Calculated properties

formula, space group, case, method, remark, heat of formation [eV per atom], expt.
VTaHf2Li4, "Pmm2, No. 25", 2:2 superlattice, PBE, doubtful: it includes the strain energy of another functional's geometry, 0.4, -
CaH2, Fm-3m, -, PBE, -, -0.6, CaH2 (Pnma): formation enthalpy -186.2 kJ/mol (298 K)
ZnMgPI, "Pm, No. 6", 1:1 superlattice, rVV10, doubtful: it includes the strain energy of another functional's geometry, -0.6, -
ZrTiWN3, P3m1, -, RPBE, doubtful: it includes the strain energy of another functional's geometry, -1.1, -
Sc2CsCAs, "P4mm, No. 99", -, PBEsol, -, -0.4, -
GaInS2, -, nanosheet, PET-OMAD-S+D3(BJ) (machine-learned potential), -, -0.5, -
FeCrCN, "P3m1, No. 156", 1:1 superlattice, BLYP, doubtful: it includes the strain energy of another functional's geometry, -0.1, -
zinc-blende SiGe, F-43m, -, MACE-MPA-0 (machine-learned potential), -, 0.0, -
Bi2SeTe2, -, nanosheet, vdW-DF-cx, doubtful: it includes the strain energy of another functional's geometry, -0.3, -
NiAs-type BiNi, -, -, r²SCAN, -, 0.0, "formation enthalpy -7.4 kJ/mol (298.15 K, solution calorimetry in liquid Bi)"
BiNaTeSe, "P3m1, No. 156", 3:3 superlattice, PBE, -, -0.5, -
Ge2TeS3, C2, -, LDA, doubtful: it includes the strain energy of another functional's geometry, -0.2, -